First-principles data

In the lab, BiOF (P4/nmm) at ambient pressure shows a volume of 14.66 Å³/atom (diffraction). We ran PET-MAD-S 1.6 (machine-learned potential) on rhombohedral bismuth oxide fluoride (BiOF) (space group R-3m) (external pressure of 9 GPa) and found that its mean atomic volume is 14.2 Å³/atom.

We ran r²SCAN on orthorhombic BaGa5Ru2 (space group Immm) and found that its K_0 is 52 GPa.

When MnAlB (space group C2/m) (+3.6% biaxial strain in the (001) plane) is calculated with HISS, the calculated E_g (direct) is 0.806 eV, the strain-induced change in total energy is 31.15 meV atom⁻¹ and the mean biaxial stress (tension positive) is 13.12 GPa.

We ran r²SCAN on rhombohedral Cd3HgTe8Zn4 (space group R3m) and found that its electron band mass is 0.08 m₀.

When orthorhombic Ir10TaV (space group Imm2) is calculated with PET-OMat-S (machine-learned potential), the enthalpy of formation is -0.32 eV atom⁻¹.

We ran PBEsol on In2GaAlN4 (space group P3m1) and found that its K_0 is 158 GPa.

We ran PBEsol on cubic Ag3HfS4Tl (space group P-43m) and found that its hole effective mass (harmonic mean over directions) is 0.740 m₀, its modulus of rigidity (Hill average) is 5.81 GPa, its isotropic Young's modulus in the Voigt–Reuss–Hill (VRH) scheme is 16.65 GPa, its elastic tensor component C11 is 67.12 GPa and its elastic tensor component C12 is 29.20 GPa.

We ran PET-OMAD-S (machine-learned potential) on tetragonal Cu3Ta5 (space group P4/mmm) and found that its mean atomic volume is 15.3 Å³/atom.

When tetragonal CuIr2Pt (space group P4/mmm) is calculated with rVV10, the K_0 is 241 GPa.

We ran r²SCAN on monoclinic ordered Nb0.3Ta0.7 (space group C2/m) and found that its mean atomic volume is 18.1 Å³/atom.

We ran LDA on cubic Ca6FNSiSn (space group F-43m) (remark: doubtful: the gap is so narrow that the bands may be crossed or inverted) and found that its calculated E_g (direct) is 0.070 eV.

Experiment gives Bi2STe2 (tetradymite, R-3m) a density of 7.3 g/cm³ (natural mineral). We ran r2SCAN+D3(BJ) on monoclinic Bi2STe2 (space group P2/m) and found that its ρ is 7.291 g/cm3, its mean nearest-neighbour distance is 2.897 Å, its lattice parameter a is 7.354 Å, its lattice parameter b is 4.274 Å, its unit cell dimension c is 10.42 Å and its conventional unit cell angle β is 101.2 °.